Crystal & Symmetry & Case & Method & Remark & Result & measured \\
\hline
half-Heusler TaRuSb & - & neutral Sb antisite on the Ru site (SbRu), 24-site supercell & DFT-PBE & - & calculated maximum bandgap in the neighbourhood of the Fermi energy 0.239 eV; calculated E_gap (HOMO-LUMO) 0.000 eV & - \\
ordered Hf0.5Zr0.5O2 & P2_1, monoclinic & - & DFT-PBEsol & - & calculated maximum bandgap in the neighbourhood of the Fermi energy 4.010 eV; calculated E_gap (HOMO-LUMO) 4.010 eV & - \\
Mg8O7N & P4/mmm, tetragonal & dopants far apart & DFT-PBEsol & - & calculated maximum bandgap in the neighbourhood of the Fermi energy 3.794 eV; calculated E_gap (HOMO-LUMO) 0.000 eV & - \\
zinc blende ZnS & - & - & HSE06@PBE & - & calculated maximum bandgap in the neighbourhood of the Fermi energy 3.551 eV; calculated E_gap (HOMO-LUMO) 3.551 eV & band gap = 3.68 eV (zinc blende, direct, bulk) \\
hafnium germanate (HfGeO4) & Cmmm, orthorhombic & F atom occupying an O lattice site (FO) (next to 1 Ge and 2 Hf), doped with 25% fluorine, biaxially strained by -0.8% in the ordered crystal's own (010) plane & DFT (LDA) & - & calculated maximum bandgap in the neighbourhood of the Fermi energy 2.214 eV; calculated E_gap (HOMO-LUMO) 0.000 eV & - \\
ordered MoS0.5Se1.5 & P3m1, trigonal & neutral vacant Se site (VSe) (site 1 of 3), 24-site supercell & DFT (LDA) & - & calculated maximum bandgap in the neighbourhood of the Fermi energy 0.240 eV; calculated E_gap (HOMO-LUMO) 0.240 eV & - \\
Na3Cl2I & P-3m1, trigonal & - & PBE+D3 & - & calculated maximum bandgap in the neighbourhood of the Fermi energy 2.948 eV; calculated E_gap (HOMO-LUMO) 2.948 eV & - \\
Ge7Si & Amm2 & - & HSE06@PBE & - & calculated maximum bandgap in the neighbourhood of the Fermi energy 0.706 eV; calculated E_gap (HOMO-LUMO) 0.706 eV & - \\
lanthanum yttrium oxide (LaYO3) & P-3m1, trigonal & - & HSE06@PBE & - & calculated maximum bandgap in the neighbourhood of the Fermi energy 5.577 eV; calculated E_gap (HOMO-LUMO) 5.577 eV & - \\
Zn2VAsO7 & Cm, monoclinic & Br atom occupying an O lattice site (Br_O) (site 3 of 5), on 1 of 21 sublattice sites & DFT-PBEsol & - & calculated maximum bandgap in the neighbourhood of the Fermi energy 1.907 eV; calculated E_gap (HOMO-LUMO) 0.293 eV & - \\
half-Heusler TiPtGe & F-43m, cubic & neutral native Ti interstitial (Ti_i), 48-site supercell & DFT-r2SCAN & doubtful: the moment doesn't fit the electron count, so bands are partly filled on this k-mesh & calculated maximum bandgap in the neighbourhood of the Fermi energy 0.536 eV; calculated E_gap (HOMO-LUMO) 0.000 eV & - \\
ordered Ge0.5Si0.5O2 & C2, monoclinic & Ga atom occupying a Si lattice site (GaSi), on 1 of 6 sublattice sites & DFT-HSE06 & - & calculated maximum bandgap in the neighbourhood of the Fermi energy 4.900 eV; calculated E_gap (HOMO-LUMO) 0.473 eV; net spin magnetization integrated over the cell 1 μ_B; largest single-site spin moment (m_max) 0.282 μ_B & - \\
W4S7Se & P3m1 & neutral S-on-Se antisite, 48-atom cell & HSE06@PBE & - & calculated maximum bandgap in the neighbourhood of the Fermi energy 1.301 eV; calculated E_gap (HOMO-LUMO) 1.301 eV & - \\
alpha-silicon nitride & - & - & PBE+D3(BJ) & - & calculated maximum bandgap in the neighbourhood of the Fermi energy 4.662 eV; calculated E_gap (HOMO-LUMO) 4.662 eV & optical gap = 5.6 eV (powder, diffuse reflectance edge) \\
ordered Ge0.125Si0.875 & R3m, rhombohedral & - & DFT-HSE06 & - & calculated maximum bandgap in the neighbourhood of the Fermi energy 1.146 eV; calculated E_gap (HOMO-LUMO) 1.146 eV & - \\
ordered Mg0.25Zn0.75O & Pm, monoclinic & - & PBE0@PBE & - & calculated maximum bandgap in the neighbourhood of the Fermi energy 3.863 eV; calculated E_gap (HOMO-LUMO) 3.863 eV & Mg0.25Zn0.75O (alloy, wurtzite, P63mc): band gap = 3.8 eV (film, 300 K, optical absorption) \\